| Crystal | Space group | System | observed | Method | Remark | Work function [eV] |
|---|---|---|---|---|---|---|
| Ge3C | P63mc | (10-10) surface, 15.6 Å film | - | DFT (PBEsol) | - | 4.74 |
| WMo (100) | Cmmm | film 11.1 angstroms in thickness | - | DFT (PBE) | - | 4.01 |
| Be₂Co₄GaGe (112̄0) | R3̄m | film 7.7 angstroms in thickness | - | DFT (PBEsol) | - | 4.99 |
| TiMoN₂ | - | thin film exposing the (101̄0) face, ≈7 Å thick, N → P substitution at the outermost N sites | - | DFT (PBEsol) | - | 5.01 |
| TaP (112̄0) | P6̄m2 | film 13.1 angstroms in thickness | - | SCAN | - | 4.16 |
| rhombohedral GeSe | - | 2D slab, 5-layer slab | GeSe (Pnma): work function 5.27 eV (photoemission) | DFT-LDA | doubtful | 5.25 |
| PdTa₂S₄Se₂ | C2/m | 2D slab, thickness 1 layer | - | DFT-LDA | - | 5.75 |
| Pt (001) | - | film 3.9 angstroms in thickness | Pt (Fm-3m): work function 5.3 eV (in vacuum) | DFT (PBEsol) | - | 5.87 |
| NiCu2 | Fm-3m | (111) surface, 9.3 Å film | - | DFT (PBE) | - | 5.09 |
| Pt₃Pd₂ (100) | C2/m | film 4.0 angstroms in thickness | - | vdW-DF-C09 | - | 5.29 |
| Si₂CGe (112̄0) | R3m | film 10.0 angstroms in thickness | - | DFT (PBEsol) | - | 4.48 |
| WMoIn2As2 | C2/m | (100) surface, 9.3 Å film | - | optB86b-vdW | - | 4.22 |
| FeVSi₂ (100) | P2₁ | film 9.1 angstroms in thickness | - | DFT (PBEsol) | doubtful | 3.78 |
| rutile HfO₂ (110) | - | film 3.5 angstroms in thickness | HfO2 (phase not stated): work function 2.82 eV (apparent (Richardson) work function, above 1500 K, thermionic emission) | r2SCAN+rVV10 | - | 5.95 |
| Nb₅S₈ | C2/m | 2D slab, 2-layer slab | - | PBE+D3(BJ) | - | 5.97 |
| MgO | - | thin film exposing the (101̄0) face, ≈12 Å thick, Mg → Ni substitution at the outermost Mg sites | - | DFT (r2SCAN) | - | 5.48 |